Computed values

| Formula | Space group | Case | expt. | Theory | Remark | Atomic volume [A^3/atom] |
|---|---|---|---|---|---|---|
| YZnPO | R-3m, No. 166 | - | - | r2SCAN0 | - | 16 |
| Y2ScInN4 | Cmmm, No. 65 | -2.4% biaxial strain in the (001) plane | - | PET-OMat-S (machine-learned potential) | - | 13 |
| Sr4SiGeO8 | F222, No. 22 | - | - | r2SCAN+D3(BJ)-ATM | - | 15 |
| ordered AlSb0.5As0.5 | P4/mmm, No. 123 | - | - | PET-OMat-S (machine-learned potential) | - | 21 |
| Sn2Si3C4Ge | I-4m2, No. 119 | - | - | TM | - | 14 |
| copper sulfate (CuSO4) | I-4, No. 82 | - | CuSO4 (Pnma): volume = 11.36 Å³/atom (diffraction) | r2SCAN | - | 13 |
| ScTiCu4In2 | P4/mmm, No. 123 | - | - | HSEsol | - | 15 |
| AgTlS | P-6m2 | - | - | MACE-MPA-0 (machine-learned potential) | - | 26 |
| ZrAg3 | P6_3/mmc, No. 194 | - | - | optB86b-vdW | - | 18 |
| VCo3Al2 | P4/mmm, No. 123 | -2.4% uniaxial strain along [001] | - | HSE06 | doubtful | 12 |
| WNbCSn | P-6m2, No. 187 | - | - | r2SCAN | - | 15 |
| AlP | P42/mnm | - | - | GFN1-xTB (tight binding) | - | 23 |
| D022 TaNi3 | - | - | volume = 12.26 Å³/atom (diffraction) | PBEsol | - | 12 |
| Ti2IrGe5 | C222, No. 21 | - | - | rSCAN | - | 16 |
| Cu2ZnSnS4 | I-4 | +1% uniaxial strain along [001] | unstrained Cu2ZnSnS4 (I-4): volume = 20.02 Å³/atom (293 K, diffraction) | r2SCAN+SOC | - | 20 |
| VNO | I4_1md, No. 109 | - | - | r2SCAN | - | 11 |